Computed values

## RbK3Cl5 (space group C2/m)
r2SCAN+rVV10 results
net magnetic moment: 0.0 μB/atom

## Na2PdCl6 (space group P21/c)
r2SCAN+rVV10 results
net magnetic moment: 0.0 μB/atom

## Co2B (space group P6222)
r2SCAN results
net magnetic moment: 0.9 μB/atom
experimental value: Co2B (I4/mcm): net moment = 0.54 μB/atom (at a low temperature, by magnetometry, on a single crystal)

## TiMo (space group Pm-3m)
PBE results
net magnetic moment: 0.0 μB/atom

## ScBeGe (space group I41md)
r2SCAN results
net magnetic moment: 0.0 μB/atom

## Na2FeIO6 (space group P-31c)
r2SCAN results
net magnetic moment: 0.0 μB/atom

## Ti3Mn2Sb3O (space group P63/mcm)
r2SCAN results
net magnetic moment: 0.0 μB/atom

## NaGe2 (space group I41/amd)
r2SCAN results
net magnetic moment: 0.0 μB/atom

## Sr2BiRuO6 (space group C2/m)
r2SCAN results
net magnetic moment: 0.0 μB/atom

## CsCrNbCl6 (space group Cc)
r2SCAN+U+rVV10 results
net magnetic moment: 0.0 μB/atom

## sodium hafnate (space group C2/m)
PBE results
net magnetic moment: 0.0 μB/atom

## Na5NiS4 (space group P21/m)
r2SCAN results
net magnetic moment: 0.0 μB/atom

## YbTaON2 (space group Pnma)
r2SCAN results
remark: the magnetic order is undecided
net magnetic moment: 0.0 μB/atom

## Ba3SiTeS4 (space group I4/mcm)
HSEsol results
net magnetic moment: 0.0 μB/atom

## ScCuAl (space group Amm2)
r2SCAN results
net magnetic moment: 0.0 μB/atom

## Li4Ag2Al (space group Cmmm)
r2SCAN+rVV10 results
net magnetic moment: 0.0 μB/atom